Simulation summary

r2SCAN50+SOC gives La2Pd2O5 (P42/m) (+3% shear strain between [001] and [110]) a theoretical bandgap energy of 6.58 eV.

In the lab, unstrained SnS (orthorhombic (GeS-type, Pnma)) shows a band gap of 1.16 eV (single crystal, 20 K, x-polarised optical absorption). DFT-PBEsol gives alpha-SnS (Pnma) (+2% biaxial strain in the (100) plane) (remark: doubtful: it relaxed to a cell whose proportions differ from the given one's by over 8%) a theoretical bandgap energy of 0.75 eV.

hybrid DFT (HSE06) predicts that Mg2STe (P3m1) has a theoretical bandgap energy of 2.38 eV.

Experiment gives Sb2Se3 (phase not stated) a band gap of 1.2 eV (direct, approximate). DFT (r2SCAN) predicts that antimony selenide (Sb2Se3) (P21/m) has a theoretical bandgap energy of 0.33 eV.

In experiments on NbRu3 (phase not stated), the band gap is 0 eV (a metal, no gap). optB88-vdW predicts that L12 NbRu3 has a theoretical bandgap energy of 0.00 eV.

PBEsol+SOC gives MnMoAl (P4/nmm) a theoretical bandgap energy of 0.00 eV.

HISS gives HfPtSSe3 (P3m1) (at 1.5 GPa) a theoretical bandgap energy of 0.79 eV.

In experiments on unstrained Ag2ZnSiS4 (Pc), the optical gap is 3.28 eV. DFT-PBEsol gives Ag2ZnSiS4 (Pmn21) (+2% biaxial strain in the (001) plane) a theoretical bandgap energy of 1.26 eV.

DD-RSH-CAM gives RbAuS2O8 (P-1) a theoretical bandgap energy of 5.65 eV.

DD-PBE0 predicts that YTlSe2 (P63/mmc) (+1% (0001) biaxial strain) has a theoretical bandgap energy of 1.91 eV.

DFT (LDA) predicts that CdGaSbTe (Cm) has a theoretical bandgap energy of 0.00 eV.

HSEsol gives AgCuIn2Te4 (I-42m) a theoretical bandgap energy of 0.58 eV.

r2SCAN0 gives Na3LuO3 (Pm-3m) a theoretical bandgap energy of 4.04 eV.

PBEsol+DMFT gives MnAsSe4 (P-1) a theoretical bandgap energy of 0.00 eV.

hybrid DFT (HSE06) predicts that Ag2In (Pmmn) has a theoretical bandgap energy of 0.00 eV.

hybrid DFT (HSE06) gives CsKTiF6 (P312) a theoretical bandgap energy of 7.23 eV.

HISS gives HfIr5Al4 (P4/mmm) a theoretical bandgap energy of 0.00 eV.

HISS gives Hf2N2Se (P63/mmc) a theoretical bandgap energy of 1.90 eV.

HISS gives Zr2SnS2Se4 (P3m1) ([11-20] axis strained uniaxially by +2.4%) a theoretical bandgap energy of 1.20 eV.

hybrid DFT (HSE06) gives SnGe2Si5 (R3m) a theoretical bandgap energy of 0.60 eV.

hybrid DFT (HSE06) predicts that Cs2LaBiS4 (P2/m) (lattice fixed to that of Rb2LaBiS4) has a theoretical bandgap energy of 2.49 eV.

HISS gives TiRuAl2 (Fm-3m) a theoretical bandgap energy of 0.00 eV.

TM predicts that AlBP2 (P3m1) (at 6 GPa) has a theoretical bandgap energy of 0.19 eV.

When SrS2 (C2/c) is measured, the band gap is 2.47 eV (nanostructure, diffuse reflectance). N12 predicts that strontium disulfide (SrS2) (Immm) (lattice fixed to that of BaS2) has a theoretical bandgap energy of 1.01 eV.

HISS predicts that In7PAs6 (R3m) ([11-20] axis strained uniaxially by +2%) has a theoretical bandgap energy of 0.80 eV.

In the lab, ZnP2 (P43212) shows a band gap of 2.22 eV (roughly, an indirect gap, at 4.2 K, by optical absorption, on a single crystal). hybrid DFT (HSE06) predicts that alpha-zinc diphosphide (P43212) (under +4.5% shear between [001] and [100]) has a theoretical bandgap energy of 2.16 eV.

HISS predicts that Sb6S2Se2Te5 (C2/m) has a theoretical bandgap energy of 0.69 eV.

Experimentally, unstrained CuCrO2 (R-3m) has a band gap of 3.2 eV. B3PW91 gives CuCrO2 (Cmcm) (+3% uniaxial strain along [100]) a theoretical bandgap energy of 3.49 eV.

rev-vdW-DF2 gives LaTaSi (P4/nmm) a theoretical bandgap energy of 0.00 eV.

HISS+SOC predicts that CdMg3TeSSe2 (Amm2) has a theoretical bandgap energy of 2.27 eV.

evGW@r2SCAN gives B4P3N (Imm2) (+1% biaxial strain in the (010) plane) a theoretical bandgap energy of 1.14 eV.

hybrid DFT (HSE06) gives CdB2GeO6 (R-3) a theoretical bandgap energy of 5.41 eV.